Simulation summary

We ran HSE06 on Al2Ba3N4 (Pnna) and found that its theoretical band gap is 2.63 eV.
When a neutral In-site vacancy in InNTi4 (P63/mmc) (In-rich) is calculated with r2SCAN, the formation energy is 1.32 eV.
When In4O9Sc2 (P-3c1) is calculated with HSE06, the strongest Raman line above 50 cm⁻¹ in HSE06 is 385 cm⁻¹, the scattering efficiency of the strongest Raman line above 50 cm⁻¹ in HSE06 is 72.1 10⁻⁹ per cm and steradian, the scattering efficiency of all the Raman lines above 50 cm⁻¹, longitudinal ones aside, in HSE06 is 224.9 10⁻⁹ per cm and steradian, the share of the strongest Raman line in the spectrum's area, in HSE06 is 32 % and the highest vibration at Γ, without the longitudinal shift, in HSE06 is 652 cm⁻¹.
When BaP2Sn2 (R-3m) is calculated with the study of doping limits (r2SCAN+rVV10, against HSE06's band edges), the n-type doping limit below the conduction-band bottom is 0.22 eV, the p-type doping limit above the valence-band top is -1.57 eV and the lower doping limit is -1.57 eV.
When a Mn11Sn8(100) slab (Pnma) is calculated with RPBE, the adsorption energy of H by RPBE is -0.72 eV.
We ran HSE06+D3 on S2W (R3m) and found that its formation energy is -0.91 eV/atom. Experiment gives S2W (C7, P63/mmc) a formation enthalpy of -259.4 kJ/mol (298.15 K).
When O13Pb4TeTi3 (R3m) is calculated with HSE06, the theoretical least direct gap is 3.21 eV and the theoretical band gap with spin-orbit coupling is 2.26 eV.
We ran RPBE on the (110) surface of Pd3Te2 (Cmcm) (remark: on (110), next to Pd) and found that its barrier to splitting gaseous H2 in RPBE is 0.78 eV, its transition-state energy for splitting H2 in RPBE is 0.78 eV and its energy of H2's fragments side by side in RPBE is 0.35 eV.
We ran BEEF-vdW on a C interstitial in Al3ErNi2 (P6/mmm) (remark: 4f moments left out) and found that its binding energy of one added C atom is -1.36 eV, its volume that one added C atom takes up is 11.8 Å³ and its change of the cell's net moment with one C atom added is 0.00 μB.
When HgGa2Se2 (R-3m) is calculated with optB86b-vdW, the density is 6.09 g/cm³ and the energy above competing phases is 31 meV/atom.
We ran r2SCAN on As2CsFe4 (R-3m) and found that its bulk modulus is 60 GPa.
We ran HSE06 on post-perovskite GeMgO3 (Cmcm) and found that its theoretical least direct gap is 4.79 eV and its theoretical band gap with spin-orbit coupling is 4.77 eV. In the lab, GeMgO3 (Pbca) shows an optical gap of 5.68 eV (polycrystal, 295 K, diffuse reflectance).